formula; symmetry; case; functional; remark; result; expt.
Ta3NbSe16I2; F222; -; DFT (PBEsol); -; heat of formation -0.58 eV atom⁻¹; -
6H-zinc sulfide; -; initial structure: P63mc, variant 2; DFT (PBE); -; heat of formation -0.80 eV atom⁻¹; ZnS (sphalerite, F-43m): formation enthalpy = -202.9 kJ/mol, or -1.051 eV/atom (298 K)
Sn3Ge8C; Pm; -; PBE+D3; -; DOS within ~0.4 eV of E_F 0.149 states/eV per atom; -
ScTaO4; Cmc21; -; r2SCAN meta-GGA; doubtful; CBM effective mass 2.11 m₀; -
TiSTe; -; 2D form, isotropic in-plane strain of -1%; DFT (PBE); -; "elastic strain energy 1.649 meV/atom; average in-plane stress (tensile positive) -0.699 N/m"; -
Ba3Ti2SnO9; Cmmm; (010) plane strained biaxially by +1.5%; DFT (PBE); -; computed E_g (direct) 2.305 eV; -
In4SeS3; P-3m1; -; GLLB-SC; -; CBM effective mass 0.17 m₀; -
TiNb; Cmmm; (010) plane strained biaxially by +1%; PET-MAD-S 1.6 (machine-learned potential); doubtful: it relaxed to a cell whose proportions differ from the given one's by over 8%; volume 17.8 Å³ per atom; -
α-bismuth; -; -; DFT (PBE); -; volume 36.8 Å³ per atom; volume = 35.07 Å³/atom (78 K, diffraction)
CuAl5; R-3c; -; PET-OMat-S (machine-learned potential); -; heat of formation 0.01 eV atom⁻¹; -
Sb2TiAlO6; Pmm2; -; r2SCAN meta-GGA; -; "DOS within ~0.2 eV of E_F 0.125 states/eV per atom; spin polarisation near the Fermi level 68.41 %; maximum local spin moment 0.645 μ_B"; -
Ru2PtNi; P4mm; (001) plane strained biaxially by +1.2%; DFT (PBEsol); -; volume 13.2 Å³ per atom; -